DFT results

NaCl-type NpBi by PBEsol+SOC => magnetic moment per atom 1.80 Bohr magnetons per atom
trigonal Al₂WO₆ in P3̄1m, trigonal by PBEsol0 => calculated E_g 4.55 eV
monoclinic La₂Si₂O₇ in P2₁, monoclinic by DD-RSH-CAM+SOC => calculated E_g 6.62 eV
cubic Cu₃PS₄ in P4̄3m, cubic by WC+SOC (remark: doubtful: the average over energy may be far from the value at the Fermi level itself, and can even change the other way) => average DOS within approximately ±0.2 eV of the Fermi level 0.162 states/eV per atom
trigonal KCrS₂O₈ in P3̄, trigonal by PBEsol => E_f -1.76 eV/atom [measured: KCrS2O8 (phase not stated): formation enthalpy = -2351 kJ/mol (298 K)]
RhNiPd4 in Amm2 by BLYP => magnetic moment per atom 0.55 Bohr magnetons per atom
Ni5Cu in P-6m2, -1.5% biaxial strain in the (0001) plane by PBEsol => average DOS within approximately ±0.2 eV of the Fermi level 1.605 states/eV per atom, near-E_F spin polarization -76.26 %, largest local magnetic moment (spin contribution) 0.612 μ_B, MCA energy (positive for easy-axis anisotropy) -0.055 meV per atom, magnetocrystalline anisotropy constant K (K > 0 for an easy axis) -0.860 MJ/m³, orbital contribution to the magnetic moment of the most magnetic element 0.041 μ_B
Sc2In2AlN5 in R3m, R3m order with 25% unlike pairs by MACE-MPA-0 (machine-learned potential) => ΔE relative to the R3̄m ordered structure (0% unlike pairs) 8.075 meV per atom
IrSbTe in P213 by MACE-MPA-0+D3(BJ) (machine-learned potential) => V/N 21.9 A^3/atom
monoclinic C₃H₆N₂S in P2₁/c, monoclinic, under 2 GPa by r2SCAN+D3(BJ) => cell parameter a 5.627 angstrom, lattice parameter b 14.07 angstrom, cell parameter along the c axis 10.68 angstrom, theoretical density 1.702 g/cm^3, mean nearest-neighbor separation 1.162 angstrom, shortest bond length from C to its first coordination sphere 1.087 angstrom [measured: C3H6N2S (P21/c): a = 5.898 Å (single crystal, 120 K, single-crystal X-ray diffraction, on the paper's own axes)]
hexagonal MgZrTe₂ in P6₃/mmc, hexagonal, under 1 GPa by r2SCAN => directionally averaged hole effective mass (harmonic mean) 0.645 m0
Mn3FeGe2F12 in C2 by r2SCAN => theoretical density 3.890 g/cm^3, mean nearest-neighbor separation 2.001 angstrom, cell parameter a 10.82 angstrom, lattice parameter b 9.716 angstrom, cell parameter along the c axis 5.532 angstrom, conventional unit-cell parameter β 119.3 degrees
orthorhombic CuInSbS₄ in Imma, orthorhombic by HSE06 => calculated E_g 0.00 eV
BaSrAgP in F-43m by PBEsol => calculated E_g 0.17 eV
cubic Mo₁₅Co in Pm3̄m, cubic, under uniaxial strain of +1.5% in the [111] direction by PBEsol => average DOS within approximately ±0.4 eV of the Fermi level 0.802 states/eV per atom, near-E_F spin polarization -3.69 %, largest local magnetic moment (spin contribution) 1.248 μ_B, strain energy E_s 2.818 meV per atom, longitudinal stress in uniaxial tension (+) or compression (−) 4.047 GPa
rhombohedral CeIr₃ in R3̄m, rhombohedral, under uniaxial strain of +1.6% in the [112̄0] direction by PBEsol => V/N 17.5 A^3/atom [measured: unstrained CeIr3 (R-3m): volume = 17.65 Å³/atom (diffraction)]
monoclinic In₅GaSe₆ in Cm, monoclinic by N12-SX => calculated E_g 1.32 eV
ZrTiS4 in P2/m, -1.5% biaxial strain in the (100) plane by HSE06+D3 => cell parameter a 5.933 angstrom, lattice parameter b 3.477 angstrom, cell parameter along the c axis 6.024 angstrom, theoretical density 3.572 g/cm^3, mean nearest-neighbor separation 2.436 angstrom, shortest bond length from Ti to its first coordination sphere 2.416 angstrom
orthorhombic HfSi₃C₄ in Amm2, orthorhombic by HSE06 => calculated E_g (direct) 2.466 eV
tetragonal CuSn₂O₃ in P4mm, tetragonal, under uniaxial strain of -0.75% in the [110] direction by r2SCAN+D3(BJ) => V/N 15.9 A^3/atom
La3Sc2In2N7 in I4/mmm, on the lattice of Y3Sc2In2N7 by r2SCAN => average DOS within approximately ±0.4 eV of the Fermi level 0.055 states/eV per atom
tetragonal Ag₂Bi₂ZrO₄Se₂ in I4/mmm, tetragonal by PBEsol => electron effective mass 0.22 m0
NiCoSn8 in C222, on the lattice of NiAuSn8 by r2SCAN => mean nearest-neighbor separation 2.735 angstrom, mean Co-site bond distance (CN = 8) 2.734 angstrom
Sc4Sb3Se in Pmm2 by PET-OMat-S (machine-learned potential) => E_f -1.08 eV/atom
Bi2GaS4Cl in C2/m, at 1.5 GPa by PBEsol (remark: doubtful: it relaxed to a cell whose proportions differ from the given one's by over 8%) => V/N 21.0 A^3/atom
α-Ga₂O₃, -1.2% equibiaxial strain in (101̄0) by PBEsol => V/N 9.6 A^3/atom [measured: unstrained Ga2O3 (C2/m): volume = 10.44 Å³/atom (273 K, diffraction)]
monoclinic CoPdTi₂ in Pm, monoclinic by rMS-RPBEl => average DOS within approximately ±0.2 eV of the Fermi level 0.791 states/eV per atom, mean Fermi speed 2.525 10⁵ m/s
orthorhombic Hf₂CoPd₃Ge₃ in Amm2, orthorhombic, in the Ti₂CoPd₃Ge₃ lattice by SOGGA => calculated E_g 0.00 eV
orthorhombic Ge₃Sn₂SeTe₄ in Imm2, orthorhombic, +2% equibiaxial strain in (001) by SevenNet-l3i5 (machine-learned potential) => V/N 30.1 A^3/atom
rhombohedral Be₂Mg₃Se₂Te₃ in R3m, rhombohedral, (0001) biaxial strain, ε_∥ = +2%, ε_⊥ = 0 by PET-OMat-S (machine-learned potential) => strain energy E_s 6.122 meV per atom, avg. in-plane stress (+ = tension) 1.734 GPa
AgInTe2 in Amm2 by SevenNet-l3i5 (machine-learned potential) => Voigt–Reuss–Hill shear modulus 8.99 GPa, E_VRH 24.75 GPa, Poisson's ratio (Hill) 0.377, v_L (polycrystal) 2.845 km/s, isotropic aggregate V_S 1.264 km/s, Debye characteristic temperature from elastic data 129.5 K [measured: AgInTe2 (I-42d): longitudinal speed of sound = 3.125 km/s (polycrystal, 295 K, ultrasonic pulse-echo), transverse speed of sound = 1.504 km/s (polycrystal, 295 K, ultrasonic pulse-echo), Debye temperature = 156 K (calorimetric, low-temperature heat capacity)]
Hf2WPt in P4/mmm by rSCAN => average DOS within approximately ±0.2 eV of the Fermi level 0.631 states/eV per atom, mean Fermi speed 4.746 10⁵ m/s